DFT results

Formula & Symmetry & System & Functional & Remark & Result & experiment \\
\hline
OsYTl$_2$O$_7$ & Cmmm & - & HSE06 & - & theoretical smallest valence-to-conduction band separation at the same k-point 0.84 eV & - \\
suolunite (Ca$_2$Si$_2$O$_5$(OH)$_2$·H$_2$O) & Fdd2 & - & HSE06 & - & theoretical smallest valence-to-conduction band separation at the same k-point 7.07 eV & - \\
AlSr$_2$S$_3$ & P2/c & - & r2SCAN & - & theoretical smallest valence-to-conduction band separation at the same k-point 1.90 eV & - \\
Rh$_2$CoTe$_4$ & Fd-3m & - & HSE06 & - & theoretical smallest valence-to-conduction band separation at the same k-point 0.75 eV & - \\
NiLuO$_2$ & I4$_1$/amd & - & r²SCAN+U & - & theoretical smallest valence-to-conduction band separation at the same k-point 1.05 eV & - \\
yttrium metaborate & I-42d & - & HSE06 & - & theoretical smallest valence-to-conduction band separation at the same k-point 7.55 eV & - \\
Cu3AlP2 & P42/mcm & - & r²SCAN+rVV10 & - & theoretical smallest valence-to-conduction band separation at the same k-point 0.26 eV & - \\
GdZrO4 & P-1 & - & r2SCAN & - & theoretical smallest valence-to-conduction band separation at the same k-point 0.14 eV & - \\
sodium aluminate & P4$_1$2$_1$2 & - & HSE06 & - & theoretical smallest valence-to-conduction band separation at the same k-point 5.53 eV & - \\
orthorhombic magnesium silicon nitride & - & - & HSE06 & - & theoretical smallest valence-to-conduction band separation at the same k-point 6.00 eV; theoretical density 3.16 g/cc; formation energy with respect to competing phases -215 meV/atom & density = 3.12 g/cm³ (X-ray density, X-ray powder diffraction); MgSiN2 (Pna21): smallest direct gap = 6.35 eV (film, optical transmittance) \\
GeSb2Se6 & P-1 & - & r²SCAN+rVV10 & - & theoretical smallest valence-to-conduction band separation at the same k-point 1.33 eV & - \\
FeY$_2$Li$_2$S$_5$ & P2$_1$/m & - & r2SCAN & - & theoretical smallest valence-to-conduction band separation at the same k-point 0.59 eV & - \\
BaSm2Mn2Sb4 & I-42d & - & HSE06 & 4f levels left out & theoretical smallest valence-to-conduction band separation at the same k-point 0.52 eV & - \\
MgCd2FeSn2O8 & P2221 & - & HSE06 & - & theoretical smallest valence-to-conduction band separation at the same k-point 0.69 eV; theoretical density 6.21 g/cc; formation energy with respect to competing phases 3 meV/atom & - \\
V$_2$TiS$_7$ & P-1 & - & HSE06+D3 & - & theoretical smallest valence-to-conduction band separation at the same k-point 0.67 eV; theoretical density 3.61 g/cc & - \\
InZn$_2$AgSe$_4$ & Pc & - & HSE06 & - & theoretical smallest valence-to-conduction band separation at the same k-point 1.54 eV & - \\
Zn$_3$K$_2$Po$_4$ & P4$_2$/mcm & nonmagnetic calculation & r2SCAN & - & theoretical smallest valence-to-conduction band separation at the same k-point 0.96 eV & - \\
ordered In$_{0.5}$Al$_{0.5}$Te & I4/mcm & - & r²SCAN+rVV10 & - & theoretical smallest valence-to-conduction band separation at the same k-point 0.10 eV & - \\
GaZnPO & P3 & - & r²SCAN+rVV10 & - & theoretical smallest valence-to-conduction band separation at the same k-point 0.40 eV & - \\
HfY$_2$CaSe$_6$ & C2/m & - & r2SCAN & - & theoretical smallest valence-to-conduction band separation at the same k-point 1.95 eV & - \\
DyK$_3$F$_6$ & P-31m & - & HSE06 & 4f levels left out & theoretical smallest valence-to-conduction band separation at the same k-point 8.26 eV; theoretical band gap with SOC 8.25 eV & - \\
Ga$_3$P$_4$ & Cm & - & r²SCAN+rVV10 & - & theoretical smallest valence-to-conduction band separation at the same k-point 0.45 eV & - \\
Rb$_2$FrAs & Fm-3m & - & HSE06 & - & theoretical smallest valence-to-conduction band separation at the same k-point 1.04 eV & - \\
ordered Sn$_{0.25}$Si$_{0.75}$ & C2 & - & r2SCAN & - & theoretical smallest valence-to-conduction band separation at the same k-point 0.32 eV & - \\
silver indium sulfide & Fd-3m & - & r2SCAN & - & theoretical smallest valence-to-conduction band separation at the same k-point 0.34 eV & AgInS2 (chalcopyrite, I-42d): band gap = 1.9 eV (298 K, low-temperature form) \\
IrInFeS$_5$ & C2/m & - & HSE06+D3 & - & theoretical smallest valence-to-conduction band separation at the same k-point 2.11 eV; theoretical density 5.65 g/cc & - \\
Ba2BiCoO6 & I4/mmm & - & HSE06 & - & theoretical smallest valence-to-conduction band separation at the same k-point 1.31 eV & - \\
AgMo2O2(PO4)(P2O7) & P21/c & - & r²SCAN+U & - & theoretical smallest valence-to-conduction band separation at the same k-point 2.44 eV & - \\
La2BiNiO6 & P-1 & - & r²SCAN+U+rVV10 & - & theoretical smallest valence-to-conduction band separation at the same k-point 0.48 eV & - \\
As16O41 & P1 & - & HSE06 & - & theoretical smallest valence-to-conduction band separation at the same k-point 3.09 eV; theoretical band gap with SOC 3.07 eV & - \\
β-gallium(III) oxide & C2/m & nonmagnetic calculation & r²SCAN+rVV10 & - & theoretical smallest valence-to-conduction band separation at the same k-point 3.08 eV & Ga2O3 (β, C2/m): smallest direct gap = 4.9 eV (ARPES) \\
Sm$_{2}$MgS$_{4}$ & Fd$\bar{3}$m, cubic & - & r2SCAN & 4f levels left out & theoretical smallest valence-to-conduction band separation at the same k-point 2.00 eV & - \\